First-principles data

According to PBEsol, HfRh3 [Pm-3m] (-3.6% biaxial strain in the (001) plane, other dimensions held) has a calculated band-gap energy of 0.00 eV. In experiments on unstrained HfRh3 (Cu3Au type, Pm-3m), the band gap is 0 eV (a metal, no gap).
At the GW (G0W0 from PBE) level, antifluorite Na2S [Fm-3m] (pressure: 6 GPa) shows a calculated band-gap energy of 4.88 eV.
According to PBEsol, NbPt2 [Immm] (remark: without LO-TO splitting) has a highest-frequency Γ mode without LO–TO splitting of 200 cm⁻¹.
According to mBJ, cubic BAs [F-43m] has a calculated band-gap energy of 1.76 eV. When it is measured, the band gap is 1.82 eV (zincblende).
According to TPSS, zinc-blende GaSb [F-43m] has an atomic volume of 29.4 Å³/atom.
At the PET-MAD-S 1.6 (machine-learned potential) level, loellingite FeAs2 shows an atomic volume of 15.0 Å³/atom. Measurements on it find a volume of 15.19 Å³/atom (diffraction).
At the PBEsol level, MgNi2Sb [Fm-3m] shows an atomic volume of 14.2 Å³/atom. Measurements on MgNi2Sb (Fm-3m) find a volume of 13.84 Å³/atom (diffraction).
At the PBEsol level, rock salt LiCl [Fm-3m] shows an atomic volume of 16.2 Å³/atom. Experiment gives it a volume of 17.00 Å³/atom (diffraction).
At the LDA level, cubic SrF2 (pressure: 6 GPa) shows a calculated band-gap energy of 7.27 eV.
At the SevenNet-0 (machine-learned potential) level, MoZrTiN3 [I4mm] shows a formation energy of -1.17 eV atom⁻¹.
At the PBE level, NbIn3 [Fm-3m] shows a calculated band-gap energy of 0.00 eV.
At the vdW-DF2 level, RuAgRh2 [P3m1] (using the RuAgCu2 cell parameters) shows a DOS within ~0.2 eV of E_F of 1.520 states/eV per atom and a Fermi-surface average of v_F of 2.753 10⁵ m/s.